Calculated properties

We ran GGA-PBEsol on Co$_2$NbScSb$_2$ (space group Pmn2$_1$) and found that its average volume per atom is 17.5 Å3/atom.
We ran MEAM (force field) on Ni$_2$CoFe$_2$Mn (space group P4mm) and found that its average volume per atom is 11.5 Å3/atom.
When ordered Hg$_{0.5}$Zn$_{0.5}$Se$_{0.125}$S$_{0.125}$Te$_{0.75}$ (space group P1) is calculated with Stillinger-Weber (force field), the average volume per atom is 29.1 Å3/atom.
When Sc3Pt2Al (space group Immm) is calculated with GGA-PBEsol, the average volume per atom is 18.5 Å3/atom.
When ZnMoF6 (space group C2/m) is calculated with rVV10, the average volume per atom is 13.3 Å3/atom.
We ran HSE on Ru$_6$MoCr (space group P$\bar{6}$m2) and found that its average volume per atom is 13.3 Å3/atom.
When FeMgF$_4$ (space group C2/c) is calculated with r²SCAN, the average volume per atom is 11.1 Å3/atom.
We ran r²SCAN on PdZr$_6$Se$_2$ (space group P$\bar{6}$2m) and found that its average volume per atom is 20.1 Å3/atom.
We ran OFR2 on Al2In2AsSb3 (space group C2) and found that its average volume per atom is 29.8 Å3/atom.
We ran r²SCAN on ZrHfSi2Bi2 (space group P4mm) and found that its average volume per atom is 21.3 Å3/atom.
When KFr$_2$I$_3$ (space group P$\bar{3}$m1) is calculated with GGA-PBEsol, the average volume per atom is 53.2 Å3/atom.
We ran r²SCAN on ordered ZnS$_{0.4}$Se$_{0.2}$Te$_{0.4}$ (space group I$\bar{4}$m2) and found that its average volume per atom is 23.6 Å3/atom.
When cesium hexafluoroplatinate(IV) (space group P$\bar{3}$m1) is calculated with PET-MAD-S 1.6 (machine-learned potential), the average volume per atom is 18.7 Å3/atom.
When Heusler SnPd$_2$Y is calculated with PET-OMat-S (machine-learned potential), the average volume per atom is 19.6 Å3/atom. In the lab, it shows a volume of 18.96 Å³/atom (diffraction).
We ran vdW-DF3-opt2 on SnCa$_3$Se$_4$ (space group Pm$\bar{3}$m) and found that its average volume per atom is 25.9 Å3/atom.
When BiSn$_3$In$_3$Cu$_4$Sb (space group Pm) is calculated with MACE-MPA-0 (machine-learned potential), the average volume per atom is 23.4 Å3/atom.